Calculated properties

At the PBEsol level, zinc-blende mercury selenide (No. 216) (+1.5% equibiaxial strain in (001)) (remark: without LO-TO splitting) shows a top zone-centre optical mode of 125 1/cm. As measured, unstrained HgSe (F-43m) has a highest zone-centre phonon of 133 cm⁻¹ (90 K, Raman scattering). According to PET-OMat-S (machine-learned potential), IrAl (Pm-3m) (on the lattice of NiAl) (remark: without LO-TO splitting) has a top zone-centre optical mode of 372 1/cm. At the SevenNet-l3i5+D3(BJ) (machine-learned potential) level, Br1 Cl1 K2 (No. 166) (uniaxially strained by +1.5% along [11-20]) (remark: without LO-TO splitting) shows a top zone-centre optical mode of 145 1/cm. At the MACE-MPA-0 (machine-learned potential) level, RbInS2 (I4/mcm) (remark: without LO-TO splitting) shows a top zone-centre optical mode of 315 1/cm. At the rVV10 level, Ge2 S1 Se1 (No. 31) (at 4.5 GPa) (remark: without LO-TO splitting) shows a top zone-centre optical mode of 284 1/cm. According to MACE-MPA-0 (machine-learned potential), a 2D slab of Hf1 S1 Se1 (strained +2.4% along both in-plane axes) (remark: without LO-TO splitting) has a top zone-centre optical mode of 276 1/cm. According to PBE, CdZnSeTe (P3m1) (+1% biaxial strain in the (0001) plane) (remark: without LO-TO splitting) has a top zone-centre optical mode of 188 1/cm. According to MACE-MPA-0 (machine-learned potential), O8 Si1 Sn3 (No. 148) (lattice parameters set to Sn3GeO8 values) (remark: without LO-TO splitting) has a top zone-centre optical mode of 664 1/cm. According to PET-OMat-S+D3(BJ) (machine-learned potential), Nb1 P2 Ta1 (No. 44) (+3% biaxial strain in (100), no Poisson relaxation) (remark: without LO-TO splitting) has a top zone-centre optical mode of 369 1/cm. At the LDA level, NaO4I (I41/a) (remark: without LO-TO splitting) shows a top zone-centre optical mode of 825 1/cm. In the lab, NaO4I (I41/a) shows a highest zone-centre phonon of 847.3 cm⁻¹ (powder, 293 K, Raman). At the PBEsol level, Zr2SnGeO8 (Cmm2) (remark: without LO-TO splitting) shows a top zone-centre optical mode of 767 1/cm. According to MACE-MPA-0 (machine-learned potential), Al8 Cu3 Ru1 (No. 5) (remark: without LO-TO splitting) has a top zone-centre optical mode of 336 1/cm. At the r²SCAN+rVV10 level, trigonal tellurium (uniaxially strained by +3.6% along [0001]) (remark: without LO-TO splitting) shows a top zone-centre optical mode of 131 1/cm. Experimentally, unstrained Te (P3221) has a highest zone-centre phonon of 141 cm⁻¹ (Raman at room temperature). According to PBE+D3(BJ), I-gold(I) bromide (+1% equibiaxial strain in (110)) (remark: without LO-TO splitting) has a top zone-centre optical mode of 235 1/cm. According to PBEsol, a 2D slab of lead(II) iodide (strained +1% along both in-plane axes) (remark: without LO-TO splitting) has a top zone-centre optical mode of 121 1/cm. At the SevenNet-l3i5 (machine-learned potential) level, Hf1 Pd1 Si1 W1 (No. 47) (remark: doubtful: it relaxed to a cell whose proportions differ from the given one's by over 8%; without LO-TO splitting) shows a top zone-centre optical mode of 251 1/cm. According to SevenNet-0 (machine-learned potential), Mg1 S2 Se1 Zn2 (No. 156) (remark: without LO-TO splitting) has a top zone-centre optical mode of 332 1/cm. According to PBE, LuAg2 (I4/mmm) (remark: without LO-TO splitting) has a top zone-centre optical mode of 132 1/cm. At the GFN1-xTB (tight binding) level, Ge7 Si1 (No. 38) (remark: without LO-TO splitting) shows a top zone-centre optical mode of 310 1/cm. According to MACE-MPA-0 (machine-learned potential), GaScO3 (P3m1) (remark: without LO-TO splitting) has a top zone-centre optical mode of 559 1/cm. According to PBEsol, Co2 Pd1 (No. 164) (-3% biaxial strain in (0001), no Poisson relaxation) (remark: without LO-TO splitting) has a top zone-centre optical mode of 320 1/cm. According to LDA, Pb1 Se1 Sn1 Te1 (No. 160) (-1.2% equibiaxial strain in (0001)) (remark: without LO-TO splitting) has a top zone-centre optical mode of 132 1/cm. According to PET-OMAD-S (machine-learned potential), C2 Li1 Na1 (No. 44) (remark: without LO-TO splitting) has a top zone-centre optical mode of 1871 1/cm. According to r²SCAN, Hf3 O8 Sn1 (No. 65) (remark: without LO-TO splitting) has a top zone-centre optical mode of 700 1/cm. At the GFN1-xTB (tight binding) level, C1 Si3 (No. 156) (remark: without LO-TO splitting) shows a top zone-centre optical mode of 631 1/cm. According to PET-MAD-S 1.6 (machine-learned potential), Al2S3 (R-3c) (+3% biaxial strain in the (0001) plane, other dimensions held) (remark: without LO-TO splitting) has a top zone-centre optical mode of 394 1/cm. According to PET-OMat-S (machine-learned potential), Ge1 Nb1 Si1 Zr1 (No. 160) (remark: without LO-TO splitting) has a top zone-centre optical mode of 368 1/cm. According to MACE-MPA-0 (machine-learned potential), TiMoN2 (P-3m1) (at 5 GPa) (remark: without LO-TO splitting) has a top zone-centre optical mode of 564 1/cm. According to GFN1-xTB (tight binding), Ge1 Si1 (No. 156) (uniaxially strained by +0.75% along [0001]) (remark: without LO-TO splitting) has a top zone-centre optical mode of 423 1/cm. When Si0.5Ge0.5 (diamond-type random alloy, Fd-3m) is measured, the highest zone-centre phonon is 490 cm⁻¹ (film, 300 K, Raman scattering). At the PET-OMat-S (machine-learned potential) level, In3GaNAs3 (R3m) (remark: without LO-TO splitting) shows a top zone-centre optical mode of 478 1/cm. At the PET-MAD-S 1.6 (machine-learned potential) level, Ag1 Cs1 O1 (No. 139) (+1% equibiaxial strain in (001)) (remark: without LO-TO splitting) shows a top zone-centre optical mode of 485 1/cm. At the SevenNet-0 (machine-learned potential) level, InGaBN3 (I4mm) (remark: without LO-TO splitting) shows a top zone-centre optical mode of 1142 1/cm.